First-principles data

LaPdBiSb (space group P4/nmm, #129) was studied in PBE, where its cell volume per atom equals 27 A^3/atom.
PtCo2NiSi8 (space group C2/m, #12) was studied in GFN1-xTB (tight binding), where its cell volume per atom equals 15 A^3/atom.
Within LDA, SnGeSiN4 (space group P21/m, #11) ((001) in-plane biaxial strain of -2%) is found to have a cell volume per atom of 12 A^3/atom.
Li2PbWO6 (space group P4/m) was studied in PBEsol, where its cell volume per atom equals 12 A^3/atom.
Within revPBE, Zr4Co7Ge6 (space group Im-3m) (+0.5% uniaxial strain along [001]) is found to have a cell volume per atom of 15 A^3/atom.
Within PBEsol, Pd3P (space group Pnma, #62) (-1.6% axial strain in the [010] direction) is found to have a cell volume per atom of 14 A^3/atom. Experimentally, unstrained Pd3P (Pnma) has a volume of 14.35 Å³/atom (diffraction).
Within r2SCAN, CoAl2 (space group Cmmm, #65) is found to have a cell volume per atom of 12 A^3/atom.
Hf3Zr2N5 (space group R-3m, #166) (-3% axial strain in the [010] direction) was studied in PET-OMat-S (machine-learned potential), where its cell volume per atom equals 12 A^3/atom.
Within PBEsol, rhombohedral dibismuth tritelluride (space group R-3m, #166) is found to have a cell volume per atom of 32 A^3/atom. In the lab, Bi2Te3 (R-3m) shows a volume of 33.87 Å³/atom (diffraction).
Within MACE-MPA-0 (machine-learned potential), LaTiO3 (lanthanum titanium trioxide) (space group P3m1, #156) is found to have a cell volume per atom of 14 A^3/atom. When LaTiO3 (Pm-3m) is measured, the volume is 12.05 Å³/atom (diffraction).
Within r²SCAN+rVV10, Ba2TiSnO6 (space group P4/mmm, #123) ((001) in-plane biaxial strain of +3%) is found to have a cell volume per atom of 14 A^3/atom.
Within GFN1-xTB (tight binding), GaAlAs2 (space group P3m1, #156) (ordered, space group P3m1, 33% unlike pairs) is found to have a cell volume per atom of 23 A^3/atom.
Within LDA, Hf2ZrTiO8 (space group P-4m2) (+1.6% biaxial strain in the (001) plane) is found to have a cell volume per atom of 13 A^3/atom.
VNiSi (space group F-43m) was studied in MACE-MPA-0 (machine-learned potential), where its cell volume per atom equals 14 A^3/atom.
Within PBEsol, SnSi2CGe2 (space group P3m1, #156) (-3% axial strain in the [0001] direction) is found to have a cell volume per atom of 19 A^3/atom.
Mg2H2SnO5 (space group Imm2) was studied in PBE+D3(BJ), where its cell volume per atom equals 14 A^3/atom.
Within PBEsol, Mg2GeSiP4 (space group I-4, #82) (P = 10 GPa) is found to have a cell volume per atom of 18 A^3/atom.
Pb2Se2VO8Cl (space group P21, #4) was studied in PET-OMat-S (machine-learned potential), where its cell volume per atom equals 17 A^3/atom. When Pb2Se2VO8Cl (P21) is measured, the volume is 15.75 Å³/atom (293 K, diffraction).
Within PET-OMAD-S+D3(BJ) (machine-learned potential), In3GaSe4 (space group P3m1, #156) ((0001) in-plane biaxial strain of +2%) is found to have a cell volume per atom of 27 A^3/atom.
Within r2SCAN, A15 Nb3Al (space group Pm-3n) is found to have a cell volume per atom of 17 A^3/atom.
MgAl2SiO6 (space group P-3m1, #164) ((0001) in-plane biaxial strain of -1.5%) was studied in PBEsol+D3(BJ), where its cell volume per atom equals 10 A^3/atom.
Cs2ReCl6 (cesium hexachlororhenate(IV)) (space group Fm-3m, #225) was studied in PET-OMat-S (machine-learned potential), where its cell volume per atom equals 33 A^3/atom. Experimentally, it has a volume of 29.96 Å³/atom (diffraction).
Within PET-OMat-S (machine-learned potential), SrCaTi2O6 (space group I-42m) (at 12 GPa) is found to have a cell volume per atom of 11 A^3/atom.
Within PET-OMAD-S (machine-learned potential), AlAs (aluminium arsenide) ((110) in-plane biaxial strain of -4.5%) is found to have a cell volume per atom of 22 A^3/atom. Experiment gives unstrained AlAs (F-43m) a volume of 22.67 Å³/atom (diffraction).